DFT results

We ran GGA-PBEsol on ordered Cd$_{0.5}$Zn$_{0.5}$S$_{0.75}$Se$_{0.25}$ (space group P3m1, no. 156) and found that its atomic volume is 22.8 A^3/atom.
We ran MACE-MPA-0 (machine-learned potential) on rock-salt ErS (+2.4% [001] uniaxial strain) (remark: not the ground state) and found that its atomic volume is 20.7 A^3/atom. Measurements on unstrained ErS (Fm-3m) find a volume of 20.15 Å³/atom (diffraction).
We ran revPBE on O$_{2}$Ti (space group P6$_{2}$22, no. 180) and found that its atomic volume is 20.1 A^3/atom. Experiment gives O2Ti (P42/mnm) a volume of 10.40 Å³/atom (diffraction).
We ran GGA-PBE on high quartz (O$_{2}$Si) (+2% [11-20] uniaxial strain) and found that its atomic volume is 14.1 A^3/atom. In experiments on unstrained O2Si (P6222), the volume is 13.23 Å³/atom (diffraction).
We ran LDA on La$_{2}$O$_{9}$Si$_{3}$ (space group P6$_{3}$/m, no. 176) and found that its atomic volume is 13.8 A^3/atom.
We ran GGA-PBEsol on tetragonal BCr (-1% [100] uniaxial strain) and found that its atomic volume is 8.1 A^3/atom. Experiment gives unstrained BCr (Cmcm) a volume of 8.50 Å³/atom (diffraction).
We ran EAM (force field) on PdAu (space group R-3m) (+2.4% biaxial strain in the (10-10) plane) and found that its atomic volume is 16.1 A^3/atom.
When Bi$_{5}$Ga$_{6}$Sb (space group Cm, no. 8) (-3% [010] uniaxial strain) is calculated with PET-MAD-S 1.6 (machine-learned potential), the atomic volume is 31.1 A^3/atom.
We ran SevenNet-0 (machine-learned potential) on CaPb$_{3}$ (space group Pm-3m, no. 221) and found that its atomic volume is 30.4 A^3/atom. When CaPb3 (Pm-3m) is measured, the volume is 29.25 Å³/atom (diffraction).
We ran r²SCAN on LuO$_{8}$Ta$_{2}$Y (space group P2, no. 3) (under biaxial strain of +2.4% in the (010) plane) and found that its atomic volume is 12.4 A^3/atom.
When zinc-blende GaN (space group F-43m, no. 216) (under biaxial strain of -2.4% in the (110) plane) is calculated with GFN1-xTB (tight binding), the atomic volume is 12.5 A^3/atom. As measured, unstrained GaN (P63mc) has a volume of 11.52 Å³/atom (diffraction).
We ran PET-OMat-S (machine-learned potential) on CrO$_{6}$W (space group P6/mmm, no. 191) and found that its atomic volume is 15.0 A^3/atom.
We ran GGA-PBEsol on CoIn$_{5}$NiSn (space group P4mm, no. 99) (at 1.5 GPa) and found that its atomic volume is 19.8 A^3/atom.
When CoIr$_{7}$Sc$_{4}$ (space group C2/m, no. 12) is calculated with PET-OMat-S (machine-learned potential), the atomic volume is 16.5 A^3/atom.
When Ba$_{3}$In$_{2}$O$_{6}$ (space group I4/mmm, no. 139) is calculated with r²SCAN, the atomic volume is 17.4 A^3/atom. In experiments on it, the volume is 17.29 Å³/atom (diffraction).
When HgSeTe$_{2}$Zn$_{2}$ (space group I-4m2, no. 119) is calculated with PBEsol+D3(BJ), the atomic volume is 28.0 A^3/atom.
We ran PET-MAD-S 1.6+D3(BJ) (machine-learned potential) on ordered Bi$_{2}$Te$_{1.5}$S$_{0.5}$Se (space group Pm, no. 6) (-3% [001] uniaxial strain) and found that its atomic volume is 30.8 A^3/atom.
We ran PET-MAD-S 1.6 (machine-learned potential) on TeZn (space group F-43m, no. 216) and found that its atomic volume is 28.5 A^3/atom. As measured, it has a volume of 28.22 Å³/atom (diffraction).
We ran GGA-PBE on ordered Zr$_{0.5}$Ti$_{0.5}$Si (space group Pmn2$_{1}$, no. 31) (under biaxial strain of +1% in the (010) plane) and found that its atomic volume is 16.5 A^3/atom.
When O$_{6}$SnSrTi$_{2}$ (space group Amm2, no. 38) is calculated with GGA-PBE, the atomic volume is 13.9 A^3/atom.
We ran SevenNet-0 (machine-learned potential) on O$_{8}$TiV$_{3}$ (space group P2/m, no. 10) (under biaxial strain of +0.5% in the (001) plane) and found that its atomic volume is 10.4 A^3/atom.
We ran EAM (force field) on Al$_{2}$Cu (space group C2/m, no. 12) (under biaxial strain of -1% in the (001) plane) and found that its atomic volume is 13.3 A^3/atom. When unstrained Al2Cu (I4/mcm) is measured, the volume is 14.96 Å³/atom (diffraction).
We ran PET-OMat-S (machine-learned potential) on AlIn$_{2}$Sb$_{3}$ (space group I-4m2, no. 119) and found that its atomic volume is 34.3 A^3/atom.
When geikielite (MgO$_{3}$Ti) (under biaxial strain of +1% in the (0001) plane) is calculated with PET-OMAD-S (machine-learned potential), the atomic volume is 10.3 A^3/atom. As measured, unstrained MgO3Ti (R-3) has a volume of 10.25 Å³/atom (diffraction).